Task: estimate the PBE result for a 2D form of Cl2P2TiZr (under an in-plane biaxial strain of +1%).
Answer: calculated band-gap energy 0.0 eV

Q: What does r2SCAN give for rutile hafnium oxide (space group P4_2/mnm, no. 136)?
A: The calculated band-gap energy is 4.6 eV.
Experimentally, HfO2 (phase not stated) has a band gap of 6.0 eV (gate dielectric).

Task: estimate the HSE06@PBE result for GeIn2O7Si (space group Cm, no. 8) (-3% strain along the [100] axis, no transverse cell relaxation).
Answer: calculated band-gap energy 4.4 eV

Q: What does SCAN give for dolomite-type B2BaO6Ti (space group R-3, no. 148)?
A: The calculated band-gap energy is 3.0 eV.

Q: What does PBE+D3(BJ) give for beta-NaFeO2-type magnesium silicon nitride (+1.2% isotropic strain within the (010) plane)?
A: The calculated band-gap energy is 4.1 eV.
When unstrained MgSiN2 (wurtzite-type superstructure, orthorhombic, Pna21) is measured, the band gap is 5.6 eV (powder, X-ray absorption and emission spectroscopy).

Q: What does PBE give for SnSi5C6 (space group Cm) (-3.6% biaxial strain in the (001) plane)?
A: The calculated band-gap energy is 1.8 eV.

Q: What does LDA give for H4Li4Sn (space group I4/m, no. 87) (in the Li4VH4 lattice)?
A: The calculated band-gap energy is 0.0 eV.

Task: estimate the HSEsol result for C3GeO8 (space group C2, no. 5).
Answer: calculated band-gap energy 6.4 eV